{"compound": "SnSiO4(100)", "space_group": "Pmn2_1, no. 31", "system": "5.9 Å film", "method": "GGA-PBE", "EA [eV]": 5.90}
{"compound": "Zn5MgO6", "space_group": "P3m1, no. 156", "system": "N-for-O substitution (NO) (site 5 of 6), 16.7% N", "method": "GGA-PBEsol", "theoretical occupied-unoccupied gap [eV]": 0.000}
{"compound": "Nb", "space_group": "Im-3m", "system": "(111) surface, 9.4 Å film", "method": "optB88-vdW", "N(E) within ~0.2 eV of E_F [states/eV per atom]": 1.378}
{"compound": "AuPt", "system": "(110) surface slab, about 12 Å thick ({100} on the underlying cubic axes), with Ag for the outermost Au", "method": "GGA-PBE", "work function Φ [eV]": 5.02}
{"compound": "PtTiSe3Te", "space_group": "Pm, no. 6", "system": "atomically thin sheet, 2 layers", "method": "rev-vdW-DF2", "remark": "doubtful", "work function Φ [eV]": 5.09}
{"compound": "Ag4Br3Cl", "space_group": "Pm-3m, no. 221", "system": "neutral interstitial H atom (H(i)), 32-atom cell, from the pure elements", "method": "r²SCAN", "defect formation enthalpy ΔH_f [eV]": 1.74}
{"compound": "Zr2TiSiO8", "space_group": "I-4m2", "method": "MACE-MPA-0 (machine-learned potential)", "formation energy from the elements [eV per atom]": -3.27}
{"compound": "AlAg4(10-11)", "space_group": "R-3m, no. 166", "system": "10.0 Å film", "method": "GGA-PBEsol", "work function Φ [eV]": 4.24}
{"compound": "rock-salt scandium bismuthide(001)", "system": "8.9 Å film", "method": "GGA-PBEsol", "N(E) within ~0.2 eV of E_F [states/eV per atom]": 0.217}
{"compound": "ZnHgSSe", "space_group": "R3m, no. 160", "method": "GGA-PBEsol", "lowest optical phonon frequency at Γ (imaginary shown as negative) [cm-1]": 35.47}
{"compound": "rock-salt ScS", "space_group": "Fm-3m", "system": "(001) surface, 10.3 Å film", "method": "DFT-LDA", "work function Φ [eV]": 2.98}
{"compound": "Ni4Pt6CoFe", "space_group": "I4/mmm, no. 139", "method": "r²SCAN", "remark": "doubtful: it includes the strain energy of another functional's geometry", "mixing energy relative to CoPt3Ni2 and FePt3Ni2 in the P4/mmm structure [meV atom⁻¹]": -17.32}
{"compound": "Ga3InN3As", "space_group": "Cm, no. 8", "method": "PET-OMAD-S (machine-learned potential)", "bulk modulus B_0 [GPa]": 88}
{"compound": "K4Ag2SbAs", "space_group": "Amm2", "method": "LDA (VWN)", "remark": "doubtful: it includes the strain energy of another functional's geometry", "mixing energy relative to K2AgAs and K2AgSb in the Cmcm structure [meV atom⁻¹]": 3.372}
{"compound": "HfSe", "space_group": "P-6m2, no. 187", "method": "r²SCAN", "formation energy from the elements [eV per atom]": -1.34}
{"compound": "Si3CGe2", "space_group": "I-4m2, no. 119", "system": "neutral Si on the Ge site (SiGe), 30-atom cell", "method": "GGA-PBEsol", "N(E) within ~0.4 eV of E_F [states/eV per atom]": 0.079}
{"compound": "InGaSe2", "space_group": "R3m", "system": "sheet, 3 layers", "method": "r2SCAN+D3(BJ)", "remark": "doubtful", "VBM depth below vacuum [eV]": 5.29}
{"compound": "Ga2Al3As4Sb", "space_group": "Cm", "system": "Cd substituting for Ga (site 1 of 2), 1 in 6", "method": "LAK", "remark": "doubtful: it includes the strain energy of another functional's geometry", "substitutional energy [eV]": 1.03}
{"compound": "ScGaN2", "space_group": "P-4m2, no. 115", "system": "neutral N vacancy (VN), 32-atom cell", "method": "r²SCAN", "maximum local spin moment [μB]": 0.060}
{"compound": "Ti3SrBa2O9", "space_group": "P-3m1, no. 164", "method": "HSE", "theoretical VBM–CBM gap [eV]": 3.25}
{"compound": "YSeH", "space_group": "P-6m2, no. 187", "system": "Sb-for-Se substitution (SbSe), 1 in 8", "method": "GGA-PBEsol", "remark": "doubtful: the moment doesn't fit the electron count, so bands are partly filled on this k-mesh", "total spin magnetic moment of the cell [μB]": 0.772, "maximum local spin moment [μB]": 0.495}
{"compound": "GaAlO3(11-20)", "space_group": "R3c, no. 161", "system": "9.7 Å film", "method": "r²SCAN", "remark": "doubtful: it includes the strain energy of another functional's geometry", "surface energy per unit area [J m-2]": 1.96}
{"compound": "beta-Ga2O3", "space_group": "C2/m", "system": "(100) surface, 6.1 Å film", "method": "revPBE+D3(BJ)", "EA [eV]": 4.94, "experiment": "electron affinity 4 eV (single crystal, (100) face, photoemission spectroscopy)"}
{"compound": "HZO (HfZrO4)", "space_group": "P-4m2, no. 115", "method": "DFT-LDA", "theoretical widest gap in the density of states around E_F [eV]": 4.095, "theoretical occupied-unoccupied gap [eV]": 4.095}